## InTaN2O (C2/m)
PBEsol results
cell volume per atom: 12 Å³ per atom

## TiNbCo4 (F-43m), +3.6% biaxial strain in the (111) plane
PBEsol results
cell volume per atom: 13 Å³ per atom

## K2NaAlAs2 (Ibam)
PBE+D3 results
cell volume per atom: 27 Å³ per atom

## hexagonal close-packed Ti
PBE results
cell volume per atom: 17 Å³ per atom
lab value: volume = 17.66 Å³/atom (diffraction)

## ordered In0.5Al0.5P0.5As0.5 (Pm), +1.5% uniaxial strain along [010]
r²SCAN results
cell volume per atom: 24 Å³ per atom

## TiN (P6_3/mmc)
PET-MAD-S 1.6 (machine-learned potential) results
cell volume per atom: 9 Å³ per atom
lab value: TiN (Fm-3m): volume = 9.51 Å³/atom (diffraction)

## MoSSe (P-6m2), -0.8% uniaxial strain along [1-100]
CHGNet 0.3.0+D3(BJ) (machine-learned potential) results
cell volume per atom: 18 Å³ per atom

## ordered PtS0.75Se0.75Te0.5 (Pm)
PET-OMat-S (machine-learned potential) results
remark: doubtful: it relaxed to a cell whose proportions differ from the given one's by over 8%
cell volume per atom: 24 Å³ per atom

## Mg5HgO6 (Cmmm), at 5 GPa
PBEsol results
cell volume per atom: 10 Å³ per atom

## Zr3SiO4 (Imm2)
PET-OMat-S (machine-learned potential) results
cell volume per atom: 13 Å³ per atom

## Ni4N (P-43m)
PET-OMat-S (machine-learned potential) results
cell volume per atom: 11 Å³ per atom

## Nb3Te4 (P6_3/m)
SevenNet-0 (machine-learned potential) results
cell volume per atom: 26 Å³ per atom
lab value: volume = 25.69 Å³/atom (diffraction)

## RuCuAl4 (P4/nmm), -1% biaxial strain in the (001) plane
PET-OMat-S (machine-learned potential) results
cell volume per atom: 16 Å³ per atom

## CaV2O6 (Fm-3m)
SevenNet-0 (machine-learned potential) results
cell volume per atom: 12 Å³ per atom

## beta-HgS
r2SCAN+rVV10 results
cell volume per atom: 26 Å³ per atom
lab value: volume = 25.05 Å³/atom (diffraction)

## GeYSbS4 (I-4m2)
SevenNet-l3i5 (machine-learned potential) results
cell volume per atom: 23 Å³ per atom

## Pd2NI (P4_2)
PBE results
cell volume per atom: 22 Å³ per atom

## Ga2CGe (P6_3/mmc)
PET-OMat-S (machine-learned potential) results
cell volume per atom: 15 Å³ per atom

## Ir7Ni (C2/m)
PET-OMat-S (machine-learned potential) results
cell volume per atom: 14 Å³ per atom

## CdZn3O4 (Cm), +1.5% biaxial strain in the (001) plane
PBE results
cell volume per atom: 14 Å³ per atom

## HgSTe4 (Pmmn), at 1.5 GPa
PET-MAD-S 1.6 (machine-learned potential) results
cell volume per atom: 28 Å³ per atom

## Pb4HgSnS6 (P-3m1)
PET-OMat-S (machine-learned potential) results
cell volume per atom: 26 Å³ per atom

## PbGe (P6_3mc)
PET-MAD-S 1.6 (machine-learned potential) results
cell volume per atom: 32 Å³ per atom

## ordered In0.5Sc0.5N (P3m1)
PET-OMat-S (machine-learned potential) results
cell volume per atom: 15 Å³ per atom

## ordered InP0.5As0.5 (P-4m2)
SevenNet-0 (machine-learned potential) results
cell volume per atom: 28 Å³ per atom

## TiTaNbN3 (Imm2)
PBEsol results
cell volume per atom: 10 Å³ per atom

## ordered HgS0.5Se0.5 (Cm), +1.2% biaxial strain in the (001) plane
Stillinger-Weber (force field) results
cell volume per atom: 27 Å³ per atom

## ScPb2TaO6 (Amm2)
MACE-MPA-0 (machine-learned potential) results
cell volume per atom: 14 Å³ per atom

## PbSi5 (P3m1), -2.4% uniaxial strain along [0001]
MACE-MPA-0 (machine-learned potential) results
cell volume per atom: 23 Å³ per atom

## HfSc3N4 (Pm-3m), +3% uniaxial strain along [001]
PBE results
cell volume per atom: 12 Å³ per atom

## GeSb2Te4 (I-4m2)
PET-OMAD-S (machine-learned potential) results
cell volume per atom: 31 Å³ per atom

## HfZrSi2O8 (P2)
SevenNet-l3i5 (machine-learned potential) results
cell volume per atom: 12 Å³ per atom